Simulation summary

## Pd2AuAg [C2/m], at 15 GPa
r²SCAN+SOC results
theoretical band-gap energy: 0.00 eV

## rock-salt ZnO [Fm-3m]
LDA results
remark: doubtful
elastic stiffness coefficient c11: 286.6 GPa
VRH Poisson's ratio: 0.338
polycrystalline P-wave velocity: 6.556 km s⁻¹
observed: ZnO (P63mc): longitudinal speed of sound 6.4 km/s (300 K); ZnO (hexagonal, P63mc): Poisson's ratio 0.358 (polycrystal, 293 K)

## HgZnS2 [P3m1], -1.2% biaxial strain in the (0001) plane
PET-OMat-S+D3(BJ) (machine-learned potential) results
strain energy: 2.169 meV per atom
avg. in-plane stress (+ = tension): -1.334 GPa

## Re3Mn3In2C2 [P4mm]
PBEsol results
remark: not the ground state
net magnetization: 0.65 Bohr magnetons per atom

## chalcopyrite AgGaSe2 [I-42d]
CHGNet 0.3.0 (machine-learned potential) results
remark: without LO-TO splitting
top zone-centre optical mode: 168 1/cm
observed: highest zone-centre phonon 252 cm⁻¹ (by infrared spectroscopy)

## In3Al3P4As2 [Cm], -0.8% biaxial strain in the (010) plane
PET-OMat-S+D3(BJ) (machine-learned potential) results
strain energy: 1.214 meV per atom
avg. in-plane stress (+ = tension): -1.049 GPa

## PtNiSi [F-43m]
LDA results
ΔEf: -0.23 eV/atom

## FeCo2Si6 [P-3m1], -1% uniaxial strain along [0001]
PET-OMat-S (machine-learned potential) results
strain energy: 0.842 meV per atom
σ_uniaxial (tensile > 0): -2.217 GPa